crystal	space group	system	theory	remark	result	measured
KBiHf₂O₆	No. 123	-	DFT (PBEsol)	doubtful	harmonic average of the effective mass of holes over crystal directions 1.686 m_e	-
Pt3TeSe5	P3m1	-	LDA (VWN)	-	DOS near EF (about ±0.2 eV) 0.303 states/eV per atom	-
BiNiO₃ (bismuth nickel oxide)	No. 161	+4.5% biaxial strain in the (11-20) plane, other dimensions held	DFT (PBE)	-	magnetization M 0.18 μ_B/atom	-
Pb₂ZrTiO₆ (lead zirconate titanate 50/50)	No. 123	-	HSE03	-	computed min. direct gap 2.660 eV	-
Co₃O₄ (tricobalt tetraoxide)	No. 227	-	r2SCAN meta-GGA	-	largest on-site spin moment 2.430 μB	ordered moment = 3.26 μB (spinel, powder, for Co, 4.2 K, neutron diffraction)
wurtzite ZnTe	P63mc	-	optB88-vdW	-	computed min. direct gap 0.926 eV	ZnTe (P63mc): band gap = 2.3 eV (nanostructure, micro-photoluminescence of single nanowires at room temperature)
SrCr₇O₁₂	No. 204	-	PBE+U	-	lattice parameter a 7.504 Å	-
Cu₂ZnTiS₄	No. 121	-	DFT (PBEsol)	doubtful	harmonic average of the effective mass of holes over crystal directions 2.996 m_e	-
RuNiAl₂	No. 123	-0.5% uniaxial strain along [100]	r2SCAN meta-GGA	-	DOS near EF (about ±0.2 eV) 0.331 states/eV per atom; Fermi velocity averaged over the Fermi surface 5.557 10⁵ m/s	-
CoAl	P213	+0.5% uniaxial strain along [001]	SevenNet-l3i5 (machine-learned potential)	-	average volume per atom 12.3 Å³ per atom	-
w-boron nitride	-	+1.5% biaxial strain in the (0001) plane	PET-MAD-S 1.6 (machine-learned potential)	-	total energy per atom referenced to zero strain 8.237 meV/atom; mean biaxial stress (tension positive) 14.46 GPa	-
Ge₂SbScTe₅	No. 156	+2% uniaxial strain along [1-100], other dimensions held	rev-vdW-DF2	doubtful	effective mass of electrons 0.17 m_e	-
Sr₂TiTaO₆	No. 123	-	vdW-DF-cx	-	DOS near EF (about ±0.2 eV) 0.198 states/eV per atom	-
SnGe₂SiO₈	No. 35	+2% biaxial strain in the (001) plane	vdW-DF-cx	-	effective mass of electrons 0.21 m_e	-
GeSnO4	P-421m	-	RPBE	-	computed bandgap 1.10 eV	-
Mg₂SnGeO₆	No. 146	at 4 GPa	PBE0@PBE	-	computed bandgap 5.86 eV	-
Y2Sc3N5	C2/m	-0.75% biaxial strain in the (001) plane	MACE-MPA-0+D3(BJ) (machine-learned potential)	-	total energy per atom referenced to zero strain 1.924 meV/atom; mean biaxial stress (tension positive) -3.298 GPa	-
AlCu	No. 221	started as P4/mmm	WC	-	DOS near EF (about ±0.2 eV) 0.312 states/eV per atom; Fermi velocity averaged over the Fermi surface 9.105 10⁵ m/s; energy relative to the CsCl-type phase 0.00 meV/atom	-
rocksalt baria	No. 225	at 2 GPa	DFT-LDA	-	average volume per atom 19.9 Å³ per atom	-
Ge₃C	No. 164	-	GFN1-xTB (tight binding)	-	average volume per atom 19.1 Å³ per atom	-
AgInV₂O₆	No. 123	-	DFT (PBEsol)	doubtful	largest on-site spin moment 0.309 μB	-
Mg2OsH6	Fm-3m	+2% biaxial strain in the (111) plane	optB88-vdW	-	lowest optical phonon frequency at Γ (imaginary shown as negative) -206.4 cm⁻¹	-
In₂GaAlSe₆	No. 146	-	SevenNet-l3i5 (machine-learned potential)	-	Hill shear modulus 12.19 GPa; aggregate Young's modulus Y (VRH) 34.25 GPa; C11 88.21 GPa; C12 56.97 GPa; C13 39.52 GPa; C33 92.25 GPa	-
SnS₂ (stannic sulfide)	-	nanosheet, +4.5% biaxial strain in its plane	HSE06@PBE	-	computed min. direct gap 2.618 eV	-
LiZr2NiIn	Cmmm	-	MACE-MPA-0 (machine-learned potential)	-	compression modulus 55 GPa	-
VCoB₂	No. 119	-	optB88-vdW	-	DOS near EF (about ±0.2 eV) 0.501 states/eV per atom	-
TaNb₂VC₂	No. 8	+3.6% uniaxial strain along [100]	r2SCAN meta-GGA	-	lattice parameter a 11.44 Å; b-axis length 3.047 Å; unit-cell parameter c 5.343 Å; theoretical density 9.089 g/cm³; ⟨dNN⟩ 2.127 Å; shortest Ta nearest-neighbour distance 2.159 Å	-
ordered In₀.₅Ga₀.₅Sb	No. 156	-	r2SCAN+rVV10	doubtful	Hill shear modulus 24.56 GPa; aggregate Young's modulus Y (VRH) 63.19 GPa; C11 82.14 GPa; C12 38.20 GPa; C13 24.03 GPa; C33 107.4 GPa	-
Se₅S	No. 1	+1% uniaxial strain along [001]	GLLB-SC	-	computed bandgap 1.77 eV	-
Pb₃CdSn₂Te₆	No. 65	-	r2SCAN meta-GGA	-	theoretical density 7.294 g/cm³; ⟨dNN⟩ 3.131 Å; lattice parameter a 6.433 Å; b-axis length 19.13 Å; unit-cell parameter c 6.426 Å; mean distance between the tellurium site and the 6 closest atoms 3.207 Å	-
IrPt₃Al₆	No. 156	-	r2SCAN meta-GGA	-	DOS near EF (about ±0.2 eV) 0.242 states/eV per atom	-
Ca₂SnPCl₃	No. 123	-	rev-vdW-DF2	doubtful: the k-mesh, or the interpolation on it, may be too coarse	DOS near EF (about ±0.2 eV) 0.122 states/eV per atom	-